DFT results

compound	symmetry	case	functional	remark	result	experiment
Na3TaI2F6	P-3	(01-12) surface, another cut	r2SCAN+rVV10	may be polar	E_surf 0.7 J m⁻²	-
Be4GaAsTe4	R3m	-	HSE06 hybrid DFT	-	calculated band gap 1.4 eV	-
KRhAsF	P4/mmm	-	r2SCAN meta-GGA	-	E_f -1.1 eV atom⁻¹	-
half-Heusler HfRhSb	F-43m	-	HSE06 hybrid DFT	-	calculated minimum direct energy gap 2.25 eV	-
Mo12PtSe36W6	P3m1	-	r2SCAN+rVV10	-	atomic volume 21 Å3/atom	-
VO(AsO4) (vanadyl arsenate)	C2	-	HSE06 hybrid DFT	-	calculated minimum direct energy gap 3.94 eV	-
GaHf2N3	P2_1/m	-	r2SCAN meta-GGA	-	density 8.45 g cm⁻³; cohesion energy 6.33 eV atom⁻¹	-
β-MoGe2	I4/mmm	-	r2SCAN meta-GGA	-	atomic volume 15 Å3/atom	MoGe2 (Pnma): volume 15.65 Å³/atom (diffraction)